Calculated properties

Within DFT-PBEsol, trigonal Zn2SnGeW2O12 in #147 is found to have a theoretical minimum vertical band gap of 2.479 eV. trigonal WAlInO6 in #163 (+1.2% biaxial strain in the (11-20) plane) was studied in MACE-MPA-0+D3(BJ) (machine-learned potential), where its ΔE vs. the undeformed cell equals 2.742 meV per atom and its average in-plane normal stress (+ tensile, − compressive) equals 3.210 GPa. SrPb5Te6 in C2/m was studied in r²SCANh, where its theoretical minimum vertical band gap equals 1.775 eV. Within DFT-HSE06, tetragonal CdPb6S7 in #139 (+1% biaxial strain in the (001) plane) is found to have a theoretical minimum vertical band gap of 1.291 eV. Within rev-vdW-DF2, monoclinic Ta2Te3 in #12 (-0.5% uniaxial strain along [010]) is found to have a volume of 26.2 Å3/atom. As measured, unstrained Ta2Te3 (C2/m) has a volume of 25.83 Å³/atom (diffraction). Within DFT-HSE06, ZnN6 in C2 (+0.8% biaxial strain in the (010) plane) is found to have a unit-cell parameter a of 11.26 Å, a b-axis length of 5.710 Å, a lattice parameter c of 7.291 Å, a density of 2.357 g/cm3, a nearest-neighbor distance averaged over all atoms of 1.281 Å and a minimum distance from N to its nearest neighbors of 1.133 Å. LaLuMn2Al6 in Fm-3m was studied in PBEsol+SOC, where its density of states N(E) averaged over approximately EF ± 0.2 eV equals 0.378 states/eV per atom. Within r²SCAN+rVV10, trigonal Sn3TiSe8 in #164 (remark: doubtful: the gap is so narrow that the bands may be inverted) is found to have an effective mass of electrons of 0.73 m0. Within DFT-HSE06, hexagonal ScCsS2 in #194 (at 1.5 GPa) is found to have a theoretical minimum vertical band gap of 3.629 eV. Within r²SCAN+D3(BJ), C8H5FN4 in P-1 (at 3 GPa) is found to have a unit-cell parameter a of 3.371 Å, a b-axis length of 9.567 Å, a lattice parameter c of 10.02 Å, a density of 1.882 g/cm3, a nearest-neighbor distance averaged over all atoms of 1.192 Å and a mean distance between the F site and its first-shell neighbors of 1.326 Å. orthorhombic BTe in #42 was studied in DFT (LDA), where its effective mass of electrons equals 0.37 m0. bcc Fe in Im-3m (-2.4% uniaxial strain along [111], other dimensions held) was studied in WC, where its total magnetic moment per atom equals 2.04 μ_B/atom. As measured, unstrained Fe (Im-3m) has a saturation moment per atom of 2.219 μB (0 K).